Simulation summary

crystal	space group	case	method	volume [Å³ per atom]	lab value
CdSnO2	Imma	-	PBE+D3(BJ)	17	-
FePt2Co	P4/mmm	-	EAM (force field)	13	-
CoNi2B3	C2/m	at 3 GPa	DFT (PBEsol)	8	-
zinc monoxide (ZnO)	Cmc2_1	-	PET-OMat-S (machine-learned potential)	12	ZnO (P63mc): volume 11.80 Å³/atom (diffraction)
ordered W0.5Mo0.5S2	P-6m2	(0001) plane strained biaxially by -3%	DFT (LDA)	16	-
InGa2P2Bi	P3m1	-	DFT (LDA)	25	-
ordered InP0.6As0.4	R3m	at 6 GPa	PW91	26	-
fluorite TiO2	Fm-3m	at 7.5 GPa	DFT (LDA)	9	TiO2 (P42/mnm) at ambient pressure: volume 10.41 Å³/atom (diffraction)
rhenium(VI) chloride (ReCl6)	R-3	at 4 GPa	rev-vdW-DF2	21	-
α-quartz germanium oxide	P3_121	(0001) plane strained biaxially by -1.2%	DFT (LDA)	13	unstrained GeO2 (P3121): volume 13.54 Å³/atom (298 K, diffraction)
AuAg3Sn4	P2/m	-	vdW-DF2	28	-
ordered W0.5Mo0.5B2	P-3m1	P-3m1 atomic arrangement with 0% mixed pairs	DFT (PBEsol)	9	-
MoPt2	Immm	-	PET-OMAD-S (machine-learned potential)	15	volume 14.77 Å³/atom (diffraction)
ordered In0.5Ga0.5N	P3m1	-	DFT (PBE)	14	-
EuPbSeTe	R3m	(0001) plane strained biaxially by -1.5%	SevenNet-0 (machine-learned potential)	32	-
Ga4N3P	P-6m2	-	DFT (LDA)	17	-